RuNi5Cu (space group P-6m2) was studied in PBE, where its calculated bandgap equals 0.0 eV. Experiment gives unstrained FePSe3 (rhombohedral, R-3) an optical gap of 1.3 eV. Within vdW-DF-cx, FePSe3 (space group #148) (-3.6% biaxial strain parallel to (0001)) (remark: doubtful: the gap is so narrow that the bands may be crossed or inverted) is found to have a calculated bandgap of 0.0 eV. In the lab, unstrained YNbO4 (monoclinic fergusonite, C2/c) shows a band gap of 4.55 eV (powder, UV-vis diffuse reflectance). YNbO4 (space group P21) (-2.4% biaxial strain in the (100) plane, other dimensions held) was studied in HSE06@PBE, where its calculated bandgap equals 4.4 eV. Within LDA, phenacite-type Ge3N4 (relaxed from P63/m) is found to have a calculated bandgap of 2.3 eV.